According to PET-OMat-S (machine-learned potential), HfTa5C6 (space group P-3m1) (+1.2% uniaxial strain along [0001]) has a cell volume per atom of 11 Å³/atom.

According to SevenNet-l3i5 (machine-learned potential), lithium tungsten oxide (Li2WO4) (space group #227) (ε_biax = +1.2% in the (001) plane) has a cell volume per atom of 11 Å³/atom. Experimentally, unstrained Li2WO4 (C2/c) has a volume of 10.36 Å³/atom (diffraction).

At the SevenNet-l3i5 (machine-learned potential) level, Ru2ScRbO6 (space group #123) shows a cell volume per atom of 12 Å³/atom.

According to MACE-MPA-0+D3(BJ) (machine-learned potential), SrAl2HfO6 (space group R32) has a cell volume per atom of 10 Å³/atom.

According to DFT (PBEsol), Sn2CGe (space group R3m) has a cell volume per atom of 22 Å³/atom.

At the MACE-MPA-0 (machine-learned potential) level, MnK2PI (space group #46) (ε_biax = +1% in the (100) plane) (remark: not the ground state) shows a cell volume per atom of 34 Å³/atom.

At the PBE+U level, CsCdCrF6 (space group Imma) shows a cell volume per atom of 18 Å³/atom.

According to DFT (PBE), rhenium tetraboride (ReB4) (space group #71) (ε_biax = +0.75% in the (010) plane) has a cell volume per atom of 9 Å³/atom.

According to DFT (PBE), GaTlCs2I3F3 (space group #160) has a cell volume per atom of 36 Å³/atom.

At the Stillinger-Weber (force field) level, ordered CdS0.125Se0.125Te0.75 (space group #25) (ε_biax = +1% in the (100) plane) shows a cell volume per atom of 32 Å³/atom.

According to DFT (PBE), Al7SrKGe (space group #99) has a cell volume per atom of 22 Å³/atom.

At the PET-OMat-S (machine-learned potential) level, Ni3PtFe2Mn2 (space group #38) (-0.5% uniaxial strain parallel to [100]) shows a cell volume per atom of 12 Å³/atom.

According to DFT (PBE), Si3Ge7 (space group Cm) has a cell volume per atom of 23 Å³/atom.

According to DFT (r2SCAN), ordered Ta0.5Nb0.5P (space group #44) (ε_biax = -1% in the (010) plane) has a cell volume per atom of 16 Å³/atom.

At the PBE+U level, VNi2TeO6 (space group #146) shows a cell volume per atom of 11 Å³/atom.

According to DFT (PBE), InAlO3 (space group #167) (ε_biax = +1% in the (0001) plane) has a cell volume per atom of 10 Å³/atom.

According to DFT (r2SCAN), PbCs2PBr (space group #65) has a cell volume per atom of 44 Å³/atom.

According to GFN1-xTB (tight binding), GaIn5N6 (space group #156) has a cell volume per atom of 17 Å³/atom.

At the rVV10 level, B2NP (space group #164) shows a cell volume per atom of 8 Å³/atom.

At the EAM (force field) level, Mo3TaTi2 (space group #65) (ε_biax = +2% in the (001) plane) shows a cell volume per atom of 17 Å³/atom.

According to SevenNet-l3i5 (machine-learned potential), ordered Hf0.75Ti0.25S2 (space group #121) has a cell volume per atom of 20 Å³/atom.

According to PET-OMat-S (machine-learned potential), Ru3Hf (space group #221) has a cell volume per atom of 15 Å³/atom.

According to DFT (PBEsol), silicon dioxide (SiO2) (space group #1) has a cell volume per atom of 17 Å³/atom. In experiments on SiO2 (P1), the volume is 14.74 Å³/atom (diffraction).

At the DFT (PBE) level, SnZrSr2O6 (space group #99) shows a cell volume per atom of 14 Å³/atom.

According to GFN1-xTB (tight binding), ordered Sn0.25Si0.75 (space group #166) has a cell volume per atom of 24 Å³/atom.

According to PET-MAD-S 1.6 (machine-learned potential), rhombohedral Sb (space group R-3m) has a cell volume per atom of 32 Å³/atom. As measured, it has a volume of 29.99 Å³/atom (78 K, diffraction).

At the r2SCAN+D3(BJ) level, Sn2TiS3Se3 (space group #156) shows a cell volume per atom of 23 Å³/atom.

According to vdW-DF-C09, Li2SbNbO6 (space group R-3) has a cell volume per atom of 11 Å³/atom.

According to MACE-MPA-0 (machine-learned potential), NiTiSi4 (space group #166) (-1% uniaxial strain parallel to [11-20]) has a cell volume per atom of 15 Å³/atom.

At the MACE-MPA-0 (machine-learned potential) level, β-manganese pyrovanadate (-2.4% uniaxial strain parallel to [010]) shows a cell volume per atom of 13 Å³/atom. Measurements on unstrained Mn2V2O7 (C2/m) find a volume of 12.85 Å³/atom (diffraction).

At the MACE-MPA-0 (machine-learned potential) level, rhombohedral Fe2S3O12 (ε_biax = +2% in the (0001) plane) shows a cell volume per atom of 14 Å³/atom. When unstrained Fe2S3O12 (R-3) is measured, the volume is 12.75 Å³/atom (diffraction).

According to DFT (PBE), ordered Zr0.5Hf0.5O2 (space group #115) (pressurized to 6 GPa) has a cell volume per atom of 11 Å³/atom.